DFT results

- Sr2MgSbAs [Cmc21]: DFT (PBEsol) longitudinal speed of sound in a polycrystal 4.061 km/s, transverse speed of sound in a polycrystal 2.359 km/s, elastic Debye temperature 249.2 K
- ordered Mg0.25Hg0.75Te [Amm2, orthorhombic], constrained to the CdHg3Te4 lattice: r2SCAN meta-GGA lowest optical phonon at the zone centre (negative if imaginary) 16.97 cm⁻¹
- N4NbRuZr2 [Pmm2, orthorhombic]: r2SCAN+rVV10 formation energy -1.2 eV/atom
- Au [Fm-3m], -3% uniaxial strain along [001]: r2SCAN+SOC density of states within about 0.2 eV of the Fermi level 0.282 states/eV per atom, mean Fermi velocity 13.61 10⁵ m/s, Drude plasma energy (mean over directions) 8.923 eV, Drude plasma energy (in the basal plane) 8.948 eV, Drude plasma energy (along c) 8.872 eV, resistivity times mean free path, ρλ (mean over directions) 8.490 10⁻¹⁶ Ω m² [experiment: unstrained Au (Fm-3m): plasma energy = 8.7 eV, plasma energy = 8.6 eV (Drude fit to optical data), plasma energy = 8.6 eV (Drude model)]
- Mg3Ca [I4/mmm]: r2SCAN+SOC volume 27 Å³/atom
- C4Nb3Zr [Pmmm, orthorhombic]: AM05 volume 11 Å³/atom
- CuGe2PtSr [I-4m2, tetragonal]: PET-OMat-S (machine-learned potential) volume 20 Å³/atom
- L12 CrPd3, applied [110]–[001] shear of +6.75%: HSEsol (remark: not the ground state; without LO-TO splitting) highest zone-center phonon 250 cm-1
- Au2CuSbSe4 [I-42m], at 2 GPa: MACE-MPA-0 (machine-learned potential) volume 25 Å³/atom
- CuSb3Zr2 [P-4m2, tetragonal]: SCAN volume 22 Å³/atom [experiment: volume = 22.51 Å³/atom (diffraction)]
- Cu2Mg2Sr [I4/mmm, tetragonal]: r2SCAN meta-GGA volume 22 Å³/atom
- L12 CrPt3: DFT (PBEsol) density of states within about 0.4 eV of the Fermi level 1.085 states/eV per atom, spin polarisation near the Fermi level 59.27 %, largest spin moment on one atom 2.698 μB [experiment: ordered moment = 2.22 μB (for Cr, 300 K, ordered alloy)]
- Li2O4Pd3 [Immm, orthorhombic]: MACE-MPA-0 (machine-learned potential) formation energy -1.0 eV/atom
- TiPdPtTe3Se3 [R3]: r2SCAN+rVV10 volume 25 Å³/atom
- Al2CdSeTe3 [P1, triclinic], ε_[010] = +3%, uniaxial: vdW-DF-cx calculated band gap 1.5 eV
- Ag7Sn [Fm-3m, cubic]: GAM lowest optical phonon at the zone centre (negative if imaginary) 68.08 cm⁻¹
- Cu2ZnSiS2Se2 [Fmm2], -3% biaxial strain in the (001) plane: DFT-LDA (remark: without LO-TO splitting) highest zone-center phonon 483 cm-1
- CdS2SeZn2 [Imm2, orthorhombic]: DFT (PBEsol) (remark: doubtful) static dielectric constant 10
- GaInO3 [Cmc21, orthorhombic]: SCAN+rVV10 volume 12 Å³/atom [experiment: GaInO3 (P63/mmc): volume = 11.42 Å³/atom (diffraction)]
- ScHf2Pt3 [P4/mmm]: HSE06 hybrid DFT formation energy -1.2 eV/atom
- α-dilithium oxide: AM05 lowest optical phonon at the zone centre (negative if imaginary) 432.1 cm⁻¹, mean electronic relative permittivity 2.880, long-wavelength refractive index (mean over directions) 1.697, birefringence (extraordinary less ordinary index) 0.000 [experiment: electronic permittivity = 2.68 (infrared reflectivity), refractive index = 1.644 (at 589.3 nm, 293 K)]
- AgGeNi2 [P4/mmm, tetragonal]: r2SCAN+rVV10 volume 13 Å³/atom
- BiCaCdK2Sb [I212121, orthorhombic]: r2SCAN meta-GGA (remark: doubtful) hole mass (harmonic mean over directions) 0.310 m_e
- KLuSe2 [P-3m1, trigonal], (10-10) biaxial strain, ε = -1%: r2SCAN+D3(BJ)-ATM+SOC energy relative to the unstrained cell 1.592 meV/atom, mean in-plane stress, positive in tension -0.935 GPa
- K2Li2O4Pt [C2/m, monoclinic], ε_[001] = +0.5%, uniaxial: DFT (PBEsol) energy relative to the unstrained cell 0.082 meV/atom, uniaxial stress, positive in tension 0.441 GPa
- monoclinic indium digermanate, applied [100]–[010] shear of +3.6%: HSE06 hybrid DFT calculated band gap 3.9 eV [experiment: unstrained In2Ge2O7 (C2/m): band gap = 4.43 eV]
- L12 trititanium aluminide: TM (remark: doubtful: it includes the strain energy of another functional's geometry) energy relative to the P63/mmc structure 23.95 meV/atom
- BLaPtRh2 [P4/mmm, tetragonal]: HSE06 hybrid DFT formation energy -0.9 eV/atom
- Ba5O18PbSr2Ta4 [P-6, hexagonal]: DFT (PBEsol) formation energy -2.9 eV/atom
- ordered In0.5Ga0.5Se0.5S0.25Te0.25 [Cm, monoclinic]: DFT-LDA volume 26 Å³/atom
- KSrHgP [F-43m]: DFT (PBEsol) hole mass (harmonic mean over directions) 0.295 m_e, shear modulus (Hill average) 20.78 GPa, Young's modulus (Hill average) 51.86 GPa, elastic constant C11 62.25 GPa, elastic constant C12 20.25 GPa
- Al2OTi6 [Fm-3m, cubic]: DFT (PBEsol) volume 15 Å³/atom